Calculations on 1T-SnSe2 [P-3m1] (uniaxial ε_[0001] = +2%, ε_⊥ = 0) with rev-vdW-DF2 (remark: doubtful: two programs disagree under rev-vdW-DF2) yield a theoretical minimum direct band gap of 0.801 eV. As measured, unstrained SnSe2 (P-3m1) has a smallest direct gap of 1.62 eV (optical measurement).

Calculations on K4ZnSb2 [R-3m] with r2SCAN+SOC yield a theoretical minimum direct band gap of 1.192 eV.

Calculations on CaAl2Te4 [I422] with GGA-PBEsol yield a theoretical minimum direct band gap of 1.393 eV.

Calculations on LiCdSb [P63mc] with r2SCANh yield a theoretical minimum direct band gap of 0.926 eV.

With B1WC, we obtain for KBiO2 [C2/c] (+3% biaxial strain in the (010) plane, other dimensions held) a theoretical minimum direct band gap of 2.827 eV.

With HSE, we obtain for Zn6PbS6Se [R3m] (constrained to the Zn6HgS6Se lattice) a theoretical minimum direct band gap of 1.891 eV.

Calculations on Mg2Ga2Se5 [P-3m1] with HSEsol yield a theoretical minimum direct band gap of 1.345 eV.

Calculations on Ca4MgTe5 [Immm] (+2% biaxial strain in (001), no Poisson relaxation) with HISS yield a theoretical minimum direct band gap of 2.887 eV.

With HSE06+D3, we obtain for S [C2221] (-0.75% biaxial strain in the (001) plane) a theoretical minimum direct band gap of 2.937 eV, an energy relative to the unstrained structure of 0.215 meV/atom and a direction-averaged in-plane stress σ_ip (positive for tension) of -0.098 GPa.

With HSE06+D3(BJ), we obtain for CdSnS3 [R-3] a theoretical minimum direct band gap of 1.923 eV and a harmonic average of the effective mass of holes over crystal directions of 0.731 m_0.

Calculations on HgMg3Te4 [Amm2] (+2% uniaxial strain along [001], other dimensions held) with CAM-B3LYP yield a theoretical minimum direct band gap of 4.204 eV.

With B1WC, we obtain for LaGaSe2 [P21] ((001)-plane biaxial strain: +3%) a theoretical minimum direct band gap of 1.545 eV.